Q: What does PBE give for Fe₂CaTe₄ (Imma)?
A: The energy of formation is -0.19 eV per atom.

Task: estimate the PBEsol result for PtCrO₂ (C2/m) (under biaxial strain of +1% in the (010) plane).
Answer: energy relative to the unstrained cell 3.183 meV/atom and mean in-plane stress, positive in tension 4.798 GPa

Task: estimate the HSE06 result for Pb₄SeTe₃ (R-3m) (-1.5% strain applied along the [11-20] axis).
Answer: calculated smallest direct gap 1.132 eV

Q: What does PBE+D2 give for Al₄N₃As (Amm2)?
A: The density of states within about 0.2 eV of the Fermi level is 0.096 states/eV per atom.

Q: What does LDA give for Pb2HfTiO6 (Fm-3m) (+2% biaxial strain in the (001) plane, other dimensions held) (remark: doubtful)?
A: The mean electron mass is 0.26 electron masses.

Q: What does LAK give for HfNb3Se8 (Cmmm)?
A: The calculated band gap is 0.00 eV.

Q: What does HSE06@PBE give for CsRbClI (R3m)?
A: The calculated band gap is 4.73 eV.

Q: What does vdW-DF-cx give for VInP₂Cl₂ (P-6m2)?
A: The density of states within about 0.2 eV of the Fermi level is 0.732 states/eV per atom.

Q: What does vdW-DF-C09 give for Ti₂Si₂MoC₅ (R3m) (under biaxial strain of -0.5% in the (10-10) plane)?
A: The calculated band gap is 0.00 eV.

Task: estimate the PET-MAD-S 1.6 (machine-learned potential) result for SiGe (Pmma) (+2.4% uniaxial strain along [001]).
Answer: volume 21.6 Å³ per atom

Q: What does PBE+D3(BJ) give for SnVS₂Se₂ (P3m1)?
A: The volume is 21.0 Å³ per atom.

Task: estimate the rev-vdW-DF2 result for Ge₂ScGaS₅ (P3m1) (under 2 GPa).
Answer: lattice constant a 3.679 Å, lattice constant c 14.74 Å, density 4.039 g/cm³, mean distance to the nearest neighbour 2.534 Å, shortest distance from Sc to its first shell of neighbours 2.471 Å and longest distance from Sc to its first shell of neighbours 2.691 Å

Q: What does PBE+D3(BJ) give for ZnSiN2 (P-6m2) (remark: doubtful: the cell is unstable against strain in DFT)?
A: The elastic constant C11 is 313.2 GPa, the elastic constant C12 is 349.7 GPa, the elastic constant C13 is 0.51 GPa, the elastic constant C33 is 139.9 GPa and the elastic constant C44 is 7.66 GPa.

Task: estimate the GLLB-SC result for LiAgGeO3 (Pmm2) (+1% uniaxial strain along [001]).
Answer: calculated band gap 2.04 eV

Q: What does PET-MAD-S 1.6 (machine-learned potential) give for Mg₄CdS₃Se₂ (R3m)?
A: The energy of formation is -1.43 eV per atom.

Q: What does PBE give for Ga₂AlScN₄ (R3m)?
A: The density is 5.626 g/cm³, the mean distance to the nearest neighbour is 2.126 Å, the lattice constant a is 3.041 Å, the lattice constant c is 29.55 Å and the mean distance from the Al site to its 6 nearest neighbours is 2.094 Å.

Task: estimate the rVV10 result for AlB₂P₃ (P3m1).
Answer: volume 15.5 Å³ per atom

Task: estimate the PBEsol result for vacancy-ordered double perovskite cesium tellurium chloride (under 3 GPa).
Answer: lowest optical phonon at the zone centre (negative if imaginary) 58.57 cm⁻¹ and mean electronic relative permittivity 4.032

Task: estimate the PBE result for Ca2Co7P4 (Pmn21).
Answer: energy of formation -0.69 eV per atom

Task: estimate the optB88-vdW result for WCr3O8 (Pm) (remark: doubtful: the k-mesh, or the interpolation on it, may be too coarse).
Answer: net moment 0.62 μB per atom

Q: What does PET-MAD-S 1.6 (machine-learned potential) give for Pb5CdTe6 (C2/m)?
A: The energy of formation is -0.50 eV per atom.

Task: estimate the vdW-DF-C09 result for Zn₂MgO₃ (I-4m2) (under biaxial strain of -1.2% in the (001) plane).
Answer: lowest optical phonon at the zone centre (negative if imaginary) 131.3 cm⁻¹

Q: What does LDA (VWN) give for PtMnSe₂ (P-3m1)?
A: The calculated band gap is 0.00 eV.

Q: What does LDA+U give for Mo₂Nb₂O₁₁ (R-3m) (lattice fixed to that of V₂Mo₂O₁₁) (remark: doubtful)?
A: The hole mass (harmonic mean over directions) is 2.094 m_e.

Task: estimate the HSEsol result for a sheet of HfNI.
Answer: calculated band gap 1.77 eV

Task: estimate the PBE+D3(BJ) result for ZrHfSe₄ (P-3m1) (ε_biax = +2% in the (0001) plane, all other strains zero).
Answer: lowest optical phonon at the zone centre (negative if imaginary) 24.22 cm⁻¹

Q: What does rev-vdW-DF2 give for AlScN₂ (R-3m) (under biaxial strain of -1% in the (10-10) plane) (remark: doubtful)?
A: The mean electron mass is 0.36 electron masses.

Task: estimate the PBEsol result for AlBP₂ (P3m1) (under biaxial strain of -1% in the (0001) plane) (remark: doubtful: the gap is so narrow that the bands may be inverted).
Answer: hole mass (harmonic mean over directions) 0.435 m_e

Task: estimate the r2SCAN result for ZnMg₃O₄ (Pm-3m).
Answer: calculated smallest direct gap 4.316 eV

Q: What does PBE0@PBE give for Sb₄Se₃S₃ (Pmn2₁)?
A: The calculated band gap is 1.98 eV.
Measurements on Sb4Se3S3 (alloy, Pnma) find a band gap of 1.33 eV (nanostructure, optical absorption).

Task: estimate the rev-vdW-DF2 result for MoSnS₄ (P-6m2).
Answer: energy of formation -0.53 eV per atom

Task: estimate the HSE06@PBE result for NbTaK₂O₆ (P4/mmm) ([110], [001] shear strain component = +3%).
Answer: calculated smallest direct gap 3.844 eV